DFT (r2SCAN) predicts that TlScBr₂F₂ (No. 123) has a formation energy per atom of -2.66 eV per atom. DFT (PBE) gives MS2-LiB (P63/mmc) a formation energy per atom of -0.18 eV per atom. r²SCAN+rVV10 gives LiBiSe₂ (No. 123) an average volume per atom of 24.1 Å³ per atom. DFT (r2SCAN) gives Hf5Tc2Ni3Sb5 (C2) a spin polarization P of the electric current (P < 0 for minority spin) of 0.0 %, a lowest intraband plasma frequency over all polarization directions of 1.25 eV, a ħω_p (largest principal component) of 1.39 eV, a bulk resistivity times mean free path, ρ0λ of 42.7 10⁻¹⁶ Ω m², a resistivity times electron mean free path along the axis where the product is smallest of 40.9 10⁻¹⁶ Ω m² and a (ρλ)_max (worst axis) of 46.6 10⁻¹⁶ Ω m². r²SCAN+rVV10 gives TlOBr (No. 59) an electron effective mass m* of 0.21 m_e. DFT (r2SCAN) gives Li2MgF4 (Fd-3m) a magnetic moment of 0.00 μB/atom. DFT (r2SCAN) predicts that CaPt₅Si₃ (No. 5) (NSP calculation) has a density of 11.25 g/cm^3, an atomisation energy per atom of 5.64 eV per atom and a DOS at EF of 0.24 per eV per atom. DFT (PBEsol) predicts that YOs₃B₂ (No. 191) has an average volume per atom of 13.1 Å³ per atom. DFT (PBEsol) predicts that NaNO3 (Cc) has a magnetic moment of 0.00 μB/atom. G0W0@r²SCAN gives Li12(PO2S2)(PO4)3 (Cm) (gap: G0W0) (remark: may be a smaller cell's indirect gap) a calculated minimum direct G0W0 band gap without excitonic effects of 7.87 eV. hybrid DFT (HSE06) predicts that rubidium perchlorate (No. 216) has an average volume per atom of 19.4 Å³ per atom. When it is measured, the volume is 18.65 Å³/atom (diffraction). r²SCAN+rVV10 predicts that bismuth chloride (No. 176) (NSP calculation) has a density of 5.22 g/cm^3 and an atomisation energy per atom of 2.83 eV per atom. In experiments on BiCl3 (Pna21), the density is 4.75 g/cm³ (printed as specific gravity) and the cohesive energy is 951.2 kJ/mol, or 2.465 eV per atom (298 K, standard enthalpy of atomisation).